Computed values

LDA run on Ti2AgZn (I4/mmm) finished: average DOS within approximately ±0.2 eV of the Fermi level = 1.170 states/eV per atom, Fermi-surface average of vF = 3.641 10⁵ m/s
rVV10 run on MnCoNi4 (Pmm2), at 10 GPa finished: total magnetic moment per atom = 1.02 Bohr magnetons per atom
HSE06 run on TaNi5 (P-62m) finished: bulk modulus B0 = 231 GPa
PBEsol run on TaAsP (P-1) finished: maximum phonon frequency at Γ (simulation cell) = 379.0 cm⁻¹
HSE06 run on CaMnS2O8 (C2/m), on the lattice of CaCoS2O8 (remark: without LO-TO splitting) finished: highest phonon wavenumber at q = 0 (without LO–TO splitting) = 1283 cm⁻¹
vdW-DF2 run on HfTaCu (P4/nmm) finished: formation energy = 0.04 eV atom⁻¹
MS2 run on NaBaLaBr6 (P3) (remark: doubtful: it includes the strain energy of another functional's geometry) finished: formation energy = -2.18 eV atom⁻¹
PET-MAD-S 1.6 (machine-learned potential) run on Y2Pt2Zn (Immm) finished: VRH shear modulus G = 38.92 GPa, Hill-averaged Young's modulus = 103.9 GPa, Poisson's ratio (Hill) = 0.335, longitudinal wave speed cL in a polycrystal = 3.908 km s⁻¹, polycrystalline shear wave velocity = 1.948 km s⁻¹, θD^el = 237.7 K
SCAN+rVV10 run on P2S3 (Pnma) finished: average volume per atom = 20.6 Å^3/atom
HSE06 run on MgScHf (I4mm) finished: average volume per atom = 23.2 Å^3/atom
LDA run on ZrIrCoAl (F-43m) finished: total magnetic moment per atom = 0.20 Bohr magnetons per atom
r2SCAN+SOC run on Mg2CdSc6Hg3 (Cmmm) finished: calculated band gap Eg = 0.00 eV
PBEsol run on scheelite-type BaMoO4 (I4_1/a), +0.8% strain applied along the [100] axis (remark: without LO-TO splitting) finished: highest phonon wavenumber at q = 0 (without LO–TO splitting) = 892 cm⁻¹ [observed: unstrained BaMoO4 (I41/a): highest zone-centre phonon 892 cm⁻¹ (spontaneous Raman)]
PBEsol run on CsMg4As3 (P4/mmm) (remark: without LO-TO splitting) finished: highest phonon wavenumber at q = 0 (without LO–TO splitting) = 307 cm⁻¹
HSE06 run on AgInCl4 (I-4), pressurized to 6 GPa (remark: doubtful: it relaxed to a cell whose proportions differ from the given one's by over 8%) finished: lowest zone-centre optic mode frequency (negative when imaginary) = 39.19 cm⁻¹
r2SCAN+D3(BJ) run on SrThBr6 (C2/m) finished: average volume per atom = 37.9 Å^3/atom